Formula, Space group, Method, Atomic volume [Å³ per atom], experiment
ZrO₂ (zirconium(IV) oxide), Pbcn, r2SCAN, 12.4, ZrO2 (P21/c): volume 11.74 Å³/atom (diffraction)